DFT results

Q: What does r2SCAN meta-GGA give for V6RhGa (#200) (-2.25% biaxial strain in the (110) plane, other dimensions held)?
A: The N(E) within ~0.2 eV of E_F is 0.933 states/eV per atom, the E_strain is 21.82 meV per atom and the mean biaxial stress (tension positive) is -12.05 GPa.

Task: estimate the DFT-LDA result for gamma′-trinickel aluminide (remark: doubtful: the run may have ended in a false, metastable or unconverged electronic or spin state).
Answer: N(E) within ~0.2 eV of E_F 1.149 states/eV per atom, ⟨v_F⟩ 2.166 10⁵ m/s and highest spin magnetic moment among all atomic sites 0.000 Bohr magnetons
When Ni3Al (Pm-3m) is measured, the ordered moment is 0.075 μB (cubic Cu3Au type (L1_2), for Ni, magnetisation).